DFT results

According to r²SCAN, MnAg5 (Cmmm) has a lattice constant a of 4.088 Å, a lattice constant b of 12.30 Å, a lattice constant c of 4.073 Å, a density of 9.632 g/cm³ and a mean distance to the nearest neighbour of 2.876 Å.

According to MS0, UPdSb2 (P4/nmm) (remark: not the ground state) has a density of states within about 0.2 eV of the Fermi level of 0.843 states/eV per atom, a spin polarisation near the Fermi level of 40.01 % and a largest spin moment on one atom of 2.054 μB.

According to PBEsol+DMFT, SrAg2CuF8 (I-4) has a largest lasting moment of a d shell in the paramagnet of 0.981 μB and a largest instantaneous moment of a d shell of 0.993 μB.

At the r²SCAN level, Cs2RbInF6 (No. 225) shows a formation energy of -3.00 eV/atom.

According to r²SCAN, HfZrTi2Pd4Cu4Ga4 (No. 121) (5 GPa) has a theoretical band gap of 0.00 eV.

As measured, VPt3 (Pm-3m) has a saturation moment per atom of 0.025 μB (4.2 K, high-field magnetization to 150 kOe). At the r2SCAN+rVV10 level, VPt3 (No. 221) (remark: doubtful) shows a net magnetic moment of 0.33 μB/atom.

At the r²SCAN level, HfGa2-type TiAl2 ((001) in-plane biaxial strain of +3%) shows a strain normal to the (001) plane of -1.815 %.

According to SevenNet-0 (machine-learned potential), Ni5Au2Sn (No. 139) has a lowest optical phonon at the zone centre (negative if imaginary) of 63.29 cm⁻¹.

At the PET-OMat-S (machine-learned potential) level, Ba2VO3H (Immm) (at 12 GPa) shows a volume of 14.1 Å³/atom.

At the rev-vdW-DF2 level, Hg2Sn2TeSSe2 (No. 8) shows a density of 7.425 g/cm³, a mean distance to the nearest neighbour of 2.794 Å, a lattice constant a of 14.82 Å, a lattice constant b of 4.097 Å, a lattice constant c of 8.209 Å and a β of the conventional cell of 120.9 °.

According to LDA, AlAsSe (No. 11) has a formation energy of -0.48 eV/atom.

When unstrained CaMgC2O6 (R-3) is measured, the volume is 10.67 Å³/atom (diffraction). According to rev-vdW-DF2, dolomite CaMgC2O6 (No. 148) (-0.8% strain applied along the [11-20] axis) has a volume of 10.9 Å³/atom.